Calculated properties

compound & symmetry & case & measured & theory & remark & result \\
\hline
manganese selenide (Mn2Se3) & No. 167 & - & - & DFT-PBEsol & - & density of states N(E) averaged over approximately EF ± 0.2 eV 0.629 states/eV per atom; largest atomic spin magnetic moment 2.647 μ_B \\
Rb2PuO2Cl4 & C2/m & +2.4% biaxial strain in the (001) plane & unstrained Rb2PuO2Cl4 (C2/m): volume = 26.12 Å³/atom (100 K, diffraction) & mBEEF & - & atomic volume 28.4 Å3/atom \\
Co-Ni-Al compound Co4Ni3Al & No. 10 & - & - & MACE-MPA-0 (machine-learned potential) & - & atomic volume 11.2 Å3/atom \\
Pt4CoNi5 & P4/mmm & - & - & DFT-PBEsol & without LO-TO splitting & highest phonon wavenumber at q = 0 (without LO–TO splitting) 254 cm⁻¹ \\